| crystal | symmetry | expt. | theory | E_form [eV per atom] |
|---|---|---|---|---|
| Ti15GeO32 | P-4m2 | - | r2SCANh | -3.27 |
| LaHf4N6 | C2/m | - | r2SCAN meta-GGA | -1.66 |
| Zr5Pb3 | P63/mcm | formation enthalpy = -404 kJ/mol (give or take 0.032, by direct synthesis calorimetry) | r2SCAN meta-GGA | -0.38 |
| Sc3Ru2Zn | P4/mmm | - | revTPSS | -0.50 |